As2 Nb1 Ta1 (Imm2) was studied in PET-OMAD-S (machine-learned potential), where its volume equals 17.1 Å³/atom.
Within rev-vdW-DF2, 2H-WTe2 is found to have a volume of 25.7 Å³/atom.
Within hybrid DFT (HSE06), Na3TaSeS3 (Cm) is found to have a volume of 29.4 Å³/atom.
Ca1 Cl1 Cs2 I3 (Immm) was studied in DFT-PBEsol, where its volume equals 44.4 Å³/atom.
Al1 Au2 Cu2 In1 Ti2 (P-4m2) was studied in r²SCAN+rVV10, where its volume equals 15.6 Å³/atom.
Within SevenNet-l3i5 (machine-learned potential), F2 La2 O1 Se1 (R-3m) is found to have a volume of 18.6 Å³/atom.
Cd1 Mg1 Zn2 (I4/mmm) was studied in DFT (LDA), where its volume equals 16.4 Å³/atom.
Within r²SCAN+SOC, NiAs-type IrSn (under 6 GPa pressure) is found to have a volume of 18.8 Å³/atom. As measured, IrSn (P63/mmc) at ambient pressure has a volume of 19.05 Å³/atom (diffraction).
Within r²SCAN+D3(BJ)-ATM, tetragonal SiS2 (I-42d) is found to have a volume of 21.8 Å³/atom. As measured, it has a volume of 21.34 Å³/atom (diffraction).
S2 Se3 Sn3 Te1 (P3m1) was studied in r²SCAN+D3(BJ), where its volume equals 26.1 Å³/atom.
Within r²SCAN+SOC, Ba1 Be1 Ca1 Sb2 (Cmc21) (under 2 GPa pressure) is found to have a volume of 28.8 Å³/atom.
Al1 In1 N2 (R-3m) ((0001) in-plane biaxial strain of +3.6%) was studied in DFT-PBEsol, where its volume equals 11.0 Å³/atom.
Within DFT (LDA), Ba1 Ni2 Pt3 (P6/mmm) is found to have a volume of 16.7 Å³/atom.
Within DFT (r2SCAN), Co1 Hf1 P2 Ru1 (I-4m2) is found to have a volume of 13.4 Å³/atom.
Within DFT-PBEsol, As2 Ga1 In2 P1 (Cm) is found to have a volume of 25.4 Å³/atom.
Co1 Nb2 Ta2 (I4/mmm) was studied in PET-OMat-S (machine-learned potential), where its volume equals 16.7 Å³/atom.